With DFT-PBEsol, we obtain for a C2 Nb1 Zr1(11$\bar{2}$0) slab (R$\bar{3}$m) (film 8.0 angstroms in thickness) a work function Φ of 3.58 eV.
With DFT (LDA), we obtain for a thin (001)-oriented layer of Cu1 O4 Sr2 (slab thickness of about 12 Å, indexed in the ordered cell, Sr atoms nearest the surface replaced with Pb) a work function Φ of 5.24 eV.
Calculations on a C16 Zr$_2$Ni(101) slab (film 4.1 angstroms in thickness) with DFT-r2SCAN yield a work function Φ of 3.57 eV.
With DFT (LDA), we obtain for a two-dimensional (2D) nanosheet of S1 Se1 Ta1 (remark: doubtful) a work function Φ of 5.81 eV.
With WC, we obtain for the (10-10) surface of HfZr2N3 (P-3m1) (8.4 Å film) a work function Φ of 3.28 eV.
Calculations on a Co1 Ni1 Si2(001) slab (P2$_1$) (film 13.4 angstroms in thickness) with optB86b-vdW yield a work function Φ of 4.93 eV.
With r2SCAN+D3(BJ), we obtain for a two-dimensional (2D) nanosheet of Cd2 Cl1 P1 (P3m1) (3 monolayers) (remark: doubtful) a work function Φ of 4.49 eV.
With DFT-PBEsol, we obtain for a Mg3 Tm1(111) slab (Pm$\bar{3}$m) (film 5.4 angstroms in thickness) a work function Φ of 3.56 eV.
Calculations on a phosphorus substitutional on sulfur in a sheet of S1 Se1 Ta4 (site fraction 1/4) with DFT-PBE (remark: doubtful) yield a work function Φ of 3.68 eV.
Experiment gives C (graphene, P63/mmc) a work function of 4.34 eV (monolayer, film). Calculations on a two-dimensional (2D) nanosheet of 3R graphite (carbon) (3 monolayers) with r2SCAN+rVV10 (remark: doubtful) yield a work function Φ of 4.33 eV.
With DFT (LDA), we obtain for an anti-CdI2-type dititanium oxide(10$\bar{1}$0) slab (film 12.9 angstroms in thickness) a work function Φ of 3.38 eV.
Calculations on a Si4 Ta1 Ti1(110) slab (F222) (film 4.1 angstroms in thickness) with DFT-r2SCAN yield a work function Φ of 4.06 eV.
Calculations on an Ir1 Ru1(11$\bar{2}$0) slab (R$\bar{3}$m) (film 6.7 angstroms in thickness) with DFT-PBE yield a work function Φ of 4.42 eV.
Calculations on the (010) surface of TiMo (Cmmm) (14.0 Å film) with DFT-PBE yield a work function Φ of 4.61 eV.
Calculations on an Al1 Cu1(110) slab (P4/mmm) (film 10.3 angstroms in thickness) with DFT-r2SCAN yield a work function Φ of 4.57 eV.
Calculations on the (110) surface of PtNiGeSi (P4mm) (9.5 Å film) with DFT-PBE yield a work function Φ of 4.88 eV.